When nickel monoxide (P6$_3$/mmc) is calculated with DFT (PBEsol), the calculated electronic band gap is 0.00 eV. Experimentally, NiO (rocksalt, Fm-3m) has a band gap of 4.2 eV. We ran DFT (PBEsol) on sinoite (disilicon dinitride oxide) (+2.4% biaxial strain in the (010) plane) and found that its volume is 12.4 Å3/atom. Experimentally, unstrained Si2N2O (Cmc21) has a volume of 11.76 Å³/atom (diffraction). When lithium bismuthate (R$\bar{3}$c) is calculated with SevenNet-0+D3(BJ) (machine-learned potential), the E$_f$ is -1.30 eV per atom. We ran r2SCAN+D3(BJ) on Sc2InN3 (P-3m1) (+2% biaxial strain in the (0001) plane) and found that its static dielectric constant ε$_0$ is 46.4. We ran PET-OMAD-S+D3(BJ) (machine-learned potential) on ordered In$_{1.5}$Ga$_{0.5}$S$_3$ (R3) (-0.75% uniaxial strain along [11-20]) and found that its volume is 20.3 Å3/atom. When Sb4Ga3AlN8 (P3m1) is calculated with r2SCAN+D3(BJ), the density of states within about 0.4 eV of the Fermi energy is 0.232 states/eV per atom. We ran DFT (PBE) on ordered NbAs$_{0.25}$P$_{0.75}$ (C2) and found that its unit-cell edge length a is 4.779 Å, its lattice parameter b is 11.51 Å, its unit-cell parameter c is 4.779 Å, its density is 6.816 g/cm3 and its nearest-neighbor distance averaged over all atoms is 2.549 Å. When A15 V3Si (Pm-3n) (+1% biaxial strain in the (001) plane) is calculated with PET-OMat-S (machine-learned potential), the energy relative to the unstrained structure is 1.791 meV atom⁻¹ and the half-trace of the in-plane stress tensor (compression negative) is 2.161 GPa. We ran DFT (PBEsol) on zirconium(IV) sulfide (Pca2$_1$) and found that its K$_0$ is 93 GPa. Experimentally, ZrS2 (P-3m1) has a bulk modulus of 32.7 GPa (powder, synchrotron XRD without pressure medium). When ordered Ge$_{0.5}$Si$_{5.5}$C (R3m) (+1.2% biaxial strain in the (0001) plane) is calculated with GFN1-xTB (tight binding), the calculated electronic band gap is 0.00 eV. When NaLuPd$_6$O$_8$ (Pm$\bar{3}$) is calculated with DFT (PBEsol), the unit-cell edge length a is 5.704 Å, the density is 8.629 g/cm3 and the nearest-neighbor distance averaged over all atoms is 2.077 Å. We ran DFT (r2SCAN) on MnCoNi (P3m1) (+1.5% biaxial strain in the (0001) plane) and found that its density of states within about 0.2 eV of the Fermi energy is 0.979 states/eV per atom, its average Fermi velocity is 2.168 10⁵ m/s, its degree of spin polarisation around E$_F$ is -52.64 % and its max. atomic spin moment m$_s$ is 3.075 Bohr magnetons. When SnWS$_5$ (C2) is calculated with DFT (PBEsol) (remark: doubtful: the gap is so narrow that the bands may be inverted), the harmonic mean of the directional hole effective masses is 0.225 m0. When a sheet of arsenic(III) iodide (+0.5% biaxial strain in its plane) is calculated with DFT (PBEsol), the nearest-neighbor distance averaged over all atoms is 2.847 Å, the height difference Δz between the highest and lowest atoms is 3.314 Å, the minimum distance from As to its nearest neighbors is 2.847 Å and the longest As–neighbour distance in the first coordination sphere is 2.847 Å. When TaMoN$_2$ (P3m1) is calculated with DFT (r2SCAN), the E$_f$ is -0.85 eV per atom. When spinel Sn3N4 (Fd-3m) (at 12 GPa) is calculated with HSE06@PBE, the calculated electronic band gap is 2.14 eV. As measured, Sn3N4 (γ, spinel, Fd-3m) at ambient pressure has a band gap of 1.55 eV. We ran DFT (PBEsol) on MoAl$_2$ (Cmmm) and found that its calculated electronic band gap is 0.00 eV. When MoAl2 (phase not stated) is measured, the band gap is 0 eV (metallic, no gap). We ran DFT (PBEsol) on a sheet of aluminum trichloride (+1% biaxial strain in its plane) and found that its ionization potential is 7.93 eV. When InGaAlN$_3$ (P3m1) (+0.75% biaxial strain in the (11-20) plane) is calculated with DFT (PBE), the lowest optical phonon frequency at Γ (imaginary shown as negative) is 104.8 cm^-1, the one-third of the trace of the high-frequency dielectric tensor is 8.122 and the isotropically averaged refractive index n(λ → ∞) is 2.850. When Ag$_5$CuSn$_2$ (Pm) (-1.5% uniaxial strain along [100]) is calculated with DFT (PBE), the volume is 18.6 Å3/atom. We ran DFT (PBEsol) on In3AlN4 (Cm) and found that its volume is 14.1 Å3/atom. When ZrCrN$_2$ (P4/mmm) (+2.25% biaxial strain in the (001) plane) is calculated with DFT (PBEsol), the strain perpendicular to the (001) plane is -0.714 %. When InAl$_2$P$_3$ (P3m1) (+3.6% shear strain between [0001] and [1-100]) is calculated with GFN1-xTB (tight binding), the energy relative to the unstrained structure is 2.513 meV atom⁻¹ and the shear stress τ is 0.958 GPa. When CaMgZn$_4$As$_4$ (P2/m) is calculated with PET-MAD-S 1.6+D3(BJ) (machine-learned potential), the volume is 19.5 Å3/atom. We ran DFT (r2SCAN) on ordered Ta$_{0.75}$Nb$_{0.25}$C (C2/m) (-0.8% uniaxial strain along [010]) and found that its volume is 11.1 Å3/atom. When ordered Rb$_{0.5}$Li$_{0.5}$TaO$_3$ (Pmm2) is calculated with DFT (PBEsol), the density is 7.176 g/cm3, the nearest-neighbor distance averaged over all atoms is 2.030 Å, the unit-cell edge length a is 3.989 Å, the lattice parameter b is 7.961 Å, the unit-cell parameter c is 4.010 Å and the average distance from the Rb site to its 12 nearest neighbors is 2.851 Å. We ran DFT (PBEsol) on In$_3$P$_2$Sb (I$\bar{4}$m2) (at 4.5 GPa) and found that its unit-cell edge length a is 4.218 Å, its unit-cell parameter c is 17.81 Å, its density is 5.538 g/cm3, its nearest-neighbor distance averaged over all atoms is 2.550 Å, its minimum distance from P to its nearest neighbors is 2.518 Å and its longest P–neighbour distance in the first coordination sphere is 2.519 Å. We ran RPBE on fcc titanium and found that its volume is 17.8 Å3/atom. When Ti (P63/mmc) is measured, the volume is 17.66 Å³/atom (diffraction). We ran AM05 on ordered RbBa$_{1.5}$Sr$_{1.5}$ (R3m) and found that its E$_f$ is 0.10 eV per atom. When Pb$_2$TiTaO$_6$ (P4/mmm) is calculated with SevenNet-0 (machine-learned potential), the E$_f$ is -2.24 eV per atom. When Lu2MnAl (Pbcm) is calculated with DFT (PBE), the volume is 21.5 Å3/atom. When LaMn3Si2 (P6/mmm) (spins ferromagnetic) is calculated with DFT (LDA), the density of states within about 0.4 eV of the Fermi energy is 0.854 states/eV per atom, the degree of spin polarisation around E$_F$ is -39.13 % and the max. atomic spin moment m$_s$ is 2.118 Bohr magnetons.